DFT results

r²SCAN+D4 gives the Si3C2S2(112) surface (No. 115) a surface energy of 1.9 J/m2. r²SCAN gives boron monoarsenide (BAs) (No. 186) a bulk modulus of 141 GPa. Experiment gives BAs (zinc blende, F-43m) a bulk modulus of 148 GPa.